First-principles data

We ran GW (G₀W₀@PBE) on CuAu-ordered In0.5Ga0.5P (P-4m2, #115) and found that its calculated electronic band gap is 1.63 eV. Experimentally, In0.5Ga0.5P (alloy, F-43m) has a band gap of 1.9 eV (298 K, direct, random alloy (disordered Ga/In)).

We ran DFT (PBEsol) on hcp Cd (P6_3/mmc, #194) ((10-10) plane strained biaxially by -1.5%) and found that its lowest zone-center optical phonon frequency (negative if imaginary) is 38.64 1/cm.

We ran DFT-LDA on Mo3NbS7Se (Pm, #6) (remark: doubtful: it includes the strain energy of another functional's geometry) and found that its E_f is -1.08 eV atom⁻¹.

When Ga4SbAs3 (P-43m) is calculated with PET-MAD-S 1.6 (machine-learned potential), the average volume per atom is 24.3 Å³/atom.

When ordered HfGa0.5Al0.5 (Cmmm, #65) ((010) plane strained biaxially by +1%) is calculated with DFT (PBE), the distance from gallium to the furthest atom in its first coordination sphere is 3.044 angstrom and the ε_⊥ (normal to the (010) plane) is -1.111 %.

When InAl3N4 (P3m1) (-3.6% uniaxial strain along [0001], other dimensions held) is calculated with DFT-LDA, the calculated electronic band gap is 1.77 eV.

We ran PET-OMat-S (machine-learned potential) on CdZn2PAs (P4mm) and found that its lowest zone-center optical phonon frequency (negative if imaginary) is -26.74 1/cm.

When IrPtGeSi (Pm) is calculated with PET-OMAD-S (machine-learned potential), the compression modulus is 185 GPa.

We ran PBE0+D3(BJ)-ATM on HfMg4O8Si (F-43m, #216) and found that its calculated smallest direct gap is 6.944 eV.

When YGaAl2N4 (P-42m) (+5.4% shear strain between [110] and [001]) is calculated with revPBE, the harmonic average of the effective mass of holes over crystal directions is 1.815 m₀.

When rhombohedral BiFeO3 ((0001) plane strained biaxially by +1%) is calculated with SevenNet-l3i5 (machine-learned potential), the average volume per atom is 13.1 Å³/atom. In the lab, unstrained BiFeO3 (R3c) shows a volume of 12.48 Å³/atom (diffraction).

We ran HSE06@PBE on ordered InCl0.25I0.75 (P3m1, #156) and found that its calculated electronic band gap is 0.51 eV.

When Ni is calculated with DFT-LDA, the compression modulus is 271 GPa. When it is measured, the bulk modulus is 190 GPa (adiabatic).

When B2MgO6Sr2 (C2/m, #12) is calculated with DFT (PBEsol), the E_f is -2.88 eV atom⁻¹.

We ran DFT (PBE) on KLaO4Ru (I4mm, #107) ((001) plane strained biaxially by +3%) and found that its density of states at the Fermi energy is 0.873 states/eV per atom and its average in-plane stress (tensile positive) is 6.587 GPa.

When S4SnTa (P2/m, #10) is calculated with PBE+D3(BJ), the average Sn-site bond length (6 nearest neighbors) is 2.611 angstrom.

We ran PET-OMat-S (machine-learned potential) on Fe2MnNi2 (I4mm, #107) and found that its compression modulus is 125 GPa.

We ran DFT (PBEsol) on Cl12Cs4GaTa (R-3m, #166) (remark: doubtful) and found that its CBM effective mass is 2.67 m₀.

We ran DFT (PBEsol) on AsBaFe2P (I4mm, #107) ((110) plane strained biaxially by +3%) and found that its near-Fermi-level density of states (DOS, window half-width ≈ 0.2 eV) is 0.602 states/eV per atom, its total energy per atom referenced to zero strain is 17.60 meV atom⁻¹ and its average in-plane stress (tensile positive) is 4.973 GPa.

We ran DFT (PBE) on PPb2ScTe6 (Fm-3m, #225) and found that its calculated electronic band gap is 0.00 eV.

When Al3Mg (Cmmm, #65) is calculated with DFT (PBEsol), the calculated electronic band gap is 0.00 eV.

We ran PET-OMAD-S (machine-learned potential) on beta-N4Si3 (P6_3/m, #176) ((0001) plane strained biaxially by -1.6%) and found that its average volume per atom is 10.2 Å³/atom. As measured, unstrained N4Si3 (P63/m) has a volume of 10.39 Å³/atom (150 K, diffraction).

We ran DFT-LDA on GeMnO4 (Cmmm, #65) (remark: not the ground state) and found that its E_f is -2.02 eV atom⁻¹.

We ran MACE-MPA-0 (machine-learned potential) on Sc4MgZnS8 (F-43m) and found that its E_f is -1.69 eV atom⁻¹.